Computed values

* SiO2 [P212121], Te substituting for Si (site 1 of 2), 1 in 8: DD-r²SCANH calculated widest gap near the Fermi level 7.858 eV, calculated gap between filled and empty levels 7.858 eV [observed: undoped SiO2 (amorphous, fused silica): band gap = 9.0 eV (298 K)]
* K2TeS3 [P21/c], Nb substituting for Te, 1 in 4: GAM (remark: doubtful) calculated widest gap near the Fermi level 1.258 eV
* ordered Ba₀.₅Sr₀.₂₅Ca₀.₂₅S [P2/m], Se substitutional on S (next to 3 Ba, 2 Ca and 1 Sr), 25% Se-doped: HSEsol calculated widest gap near the Fermi level 2.845 eV, calculated gap between filled and empty levels 2.845 eV
* corundum-type In₂O₃: M05-2X calculated widest gap near the Fermi level 6.474 eV, calculated gap between filled and empty levels 6.474 eV [observed: optical gap = 3.08 eV (rhombohedral (corundum-type), from the matched diffraction card and hexagonal indexing, powder, UV-visible absorption)]
* Ga₂Te₅ [I4/m], Cu substitutional on Te (4-fold site), 1-in-20 replacement: DD-r²SCANH calculated widest gap near the Fermi level 0.535 eV, calculated gap between filled and empty levels 0.535 eV, net spin moment of the cell 1 μB, largest spin moment on one atom 0.251 μB [observed: Ga2Te5 (I4/m): smallest direct gap = 1.36 eV (film, optical absorption corrected for scattering)]
* ordered Cd₀.₅Hg₀.₂₅Zn₀.₂₅S [P4̄m2], neutral antisite Zn on the Hg sublattice, 32-atom supercell: HSEsol calculated widest gap near the Fermi level 1.717 eV, calculated gap between filled and empty levels 1.717 eV
* BaCu2O2 [I41/amd], Ti substituting for Ba, 25% Ti: DSH calculated widest gap near the Fermi level 1.261 eV, calculated gap between filled and empty levels 0.439 eV
* Cs₂PuCl₆ [P3̄m1]: PBEsol+U calculated widest gap near the Fermi level 1.763 eV, calculated gap between filled and empty levels 1.763 eV